First-principles data

## AlBi2Ga (P-4m2), -2% [001] uniaxial strain
DFT (PBE) results
cell volume per atom: 33.2 A^3/atom

## FFeLi8O5 (P63)
PBE+U results
cell volume per atom: 9.8 A^3/atom

## LiPrTl2 (R-3m), -2.4% isotropic strain within the (10-10) plane
DFT (PBE) results
calculated band gap: 0.00 eV

## Cs3Cu8Se6 (C2/m), +0.5% biaxial strain in the (001) plane
PET-OMat-S (machine-learned potential) results
strain energy per atom: 0.263 meV per atom
avg. in-plane stress (+ = tension): 0.363 GPa

## InN4Sc3 (P-6m2), sheared by +0.75% between the [11-20] and [0001] axes
DFT (PBE) results
calculated direct band gap: 1.181 eV

## BiBr4Li, nanosheet, under an in-plane biaxial strain of +1%
LDA+SOC results
electron effective mass: 0.49 m_0

## VReS4, sheet, +2% biaxial strain in its plane
hybrid DFT (HSE06) results
calculated direct band gap: 1.692 eV

## AsGa4P3 (P-4m2), -2.4% isotropic strain within the (001) plane
GFN1-xTB (tight binding) results
remark: without LO-TO splitting
highest-frequency Γ mode without LO–TO splitting: 350 1/cm

## In2N5Sc2Y (Imm2), +0.8% isotropic strain within the (001) plane
PET-MAD-S 1.6 (machine-learned potential) results
strain energy per atom: 1.978 meV per atom
avg. in-plane stress (+ = tension): 3.107 GPa

## HgGeS2 (P-6m2), on the lattice of HgSnS2
rev-vdW-DF2 results
DOS near E_F (about ±0.2 eV): 0.224 states/eV per atom

## LiAuSb (P4222)
r2SCAN+D3(BJ) results
cell volume per atom: 21.9 A^3/atom

## ZrTiCo2As2 (P-4m2)
BLYP results
remark: doubtful
total (electronic + ionic) dielectric constant: 31.7

## MoSeTe (P-6m2)
PET-OMAD-S (machine-learned potential) results
remark: doubtful: it includes the strain energy of another functional's geometry
heat of formation: -0.45 eV atom⁻¹

## InO6Sc3 (Pm), under 2 GPa
GLLB-SC results
remark: doubtful
hole conductivity effective mass (directional harmonic mean): 1.627 m_0

## tetragonal trizinc diphosphide
HSE06@PBE results
calculated band gap: 1.02 eV
observed: band gap = 1.5 eV

## rock-salt PbSe (Fm-3m), at 1 GPa
LDA (VWN) results
remark: doubtful: the gap is so narrow that the bands may be inverted
hole conductivity effective mass (directional harmonic mean): 0.097 m_0
observed: PbSe (halite, Fm-3m) at ambient pressure: hole mass = 0.34 m_e

## C5GeSi4 (P3m1)
MACE-MPA-0 (machine-learned potential) results
modulus of rigidity (Hill average): 148.8 GPa
modulus of elasticity (Hill average): 359.8 GPa
elastic tensor component C11: 432.4 GPa
elastic tensor component C12: 118.4 GPa
elastic tensor component C13: 61.91 GPa
elastic tensor component C33: 504.0 GPa

## CrMoO6Sr2 (P4/mmm), -1% isotropic strain within the (001) plane
PET-OMat-S (machine-learned potential) results
remark: not the ground state
strain energy per atom: 2.477 meV per atom
avg. in-plane stress (+ = tension): -3.173 GPa

## Ge7Ir3 (Im-3m), -0.5% [001] uniaxial strain
DFT (r2SCAN) results
ρ: 10.94 g/cc
nearest-neighbor distance averaged over all atoms: 2.536 Å
shortest Ge–X distance (X in the first shell): 2.492 Å
maximum first-shell bond length around germanium: 2.588 Å
average lateral strain: 0.126 %

## carborundum (SiC) (Amm2), +3% isotropic strain within the (001) plane
DFT (PBE) results
cell volume per atom: 11.7 A^3/atom
observed: unstrained SiC (R3m): volume = 10.35 Å³/atom (diffraction)

## As4In5P (Cm), -4.5% biaxial strain in (001), no Poisson relaxation
DFT (PBEsol) results
strain energy per atom: 51.82 meV per atom
avg. in-plane stress (+ = tension): -7.324 GPa

## CdMgTe3Zn (P3m1)
DFT (r2SCAN) results
elastic tensor component C13: 26.91 GPa
elastic tensor component C33: 75.75 GPa
elastic tensor component C44: 13.68 GPa
ν (Hill average): 0.327
polycrystalline longitudinal sound velocity: 3.558 km/s
transverse sound velocity v_t of the polycrystalline aggregate: 1.803 km/s

## Al4GaInN6 (Cm), -0.75% [100] uniaxial strain
PET-MAD-S 1.6 (machine-learned potential) results
strain energy per atom: 0.574 meV per atom
uniaxial stress σ (positive in tension): -2.129 GPa

## V2N (P-3m1)
DFT (LDA) results
DOS near E_F (about ±0.2 eV): 0.529 states/eV per atom
Fermi velocity averaged over the Fermi surface: 4.197 10⁵ m/s

## Rb3NbO8 (I-42m), on the lattice of K3NbO8
DFT (PBE) results
calculated band gap: 2.91 eV

## cubic strontium zirconium trioxide (Pm-3m), +2% isotropic strain within the (111) plane
WC results
electron effective mass: 0.47 m_0

## NiCu (P4/nmm)
DFT (r2SCAN) results
DOS near E_F (about ±0.2 eV): 0.773 states/eV per atom
Fermi velocity averaged over the Fermi surface: 3.462 10⁵ m/s
DOS spin polarization near E_F: -62.42 %
maximum atom-resolved spin moment: 0.681 Bohr magnetons

## In3Ni2Pd (Cmmm), +2% isotropic strain within the (001) plane
WC results
cell volume per atom: 18.6 A^3/atom

## GeSiTi2 (Pmmm)
rev-vdW-DF2 results
calculated band gap: 0.00 eV

## LiAlO2 (R-3m)
DFT (PBEsol) results
calculated band gap: 3.91 eV

## 1T-RhTe2 (P-3m1)
DFT (PBEsol) results
cell volume per atom: 23.3 A^3/atom
observed: RhTe2 (Pa-3): volume = 22.27 Å³/atom (diffraction)

## CaNSbZn2 (Pmmm), under 3 GPa
revTPSS results
DOS near E_F (about ±0.2 eV): 0.276 states/eV per atom